{"compound": "monoclinic LiBF4 (lithium tetrafluoroborate)", "space_group": "#4", "experiment": "LiBF4 (P3121): volume 12.67 Å³/atom (200 K, diffraction)", "method": "r²SCAN", "volume per atom [A^3/atom]": 10.4}
{"compound": "Li2(NH3)CN2", "space_group": "P1", "method": "r²SCAN+D4", "volume per atom [A^3/atom]": 10.6}